Simulation summary

We ran DFT-r2SCAN on chalcopyrite lithium indium telluride (I-42d) and found that its a is 6.524 Å and its length of lattice vector c is 12.674 Å. Measurements on it find a = 6.418, c = 12.498 Å (chalcopyrite).
When orthorhombic lead hafnate (Pbam) is calculated with AM05, the a is 5.855 Å, the b-axis length is 11.704 Å and the length of lattice vector c is 8.168 Å. Measurements on it find a = 5.84, b = 11.706, c = 8.175 Å (diffraction, on the paper's own axes).
When Bi2Ga4O9 (Pbam) is calculated with HSEsol, the calculated smallest valence-to-conduction band separation at the same k-point is 4.25 eV. Experiment gives it a band gap of 2.75 eV (powder).
When type-I clathrate K4Si23 is calculated with RPBE, the longitudinal wave velocity vl is 7.53 km s⁻¹, the transverse acoustic velocity is 4.63 km s⁻¹ and the Debye temperature is 551 K. Experimentally, it has a Debye temperature of 577 K (type-I clathrate).
We ran vdW-DF-cx on 2H-tin(IV) sulfide (remark: without LO-TO splitting) and found that its highest optical phonon frequency at Γ is 334 cm^-1. Measurements on it find a highest zone-centre phonon of 339 cm⁻¹ (single crystal, room-temperature far-infrared reflectivity).
When Ag2MoO4 (Fd-3m) is calculated with PBE0, the ΔEf is -1.19 eV/atom. In experiments on it, the formation enthalpy is -839.3 kJ/mol.
We ran PBE0 on NdGaO3 (Pnma) and found that its a is 5.531 Å, its b-axis length is 7.711 Å and its length of lattice vector c is 5.417 Å. Measurements on it find a = 3.841 Å (perovskite, pseudocubic lattice parameter, on the paper's own axes).
We ran DFT-r2SCAN on CdI2-type magnesium iodide (P-3m1) and found that its volume per atom is 36.3 A^3/atom. When MgI2 (P-3m1) is measured, the volume is 34.18 Å³/atom (150 K, diffraction).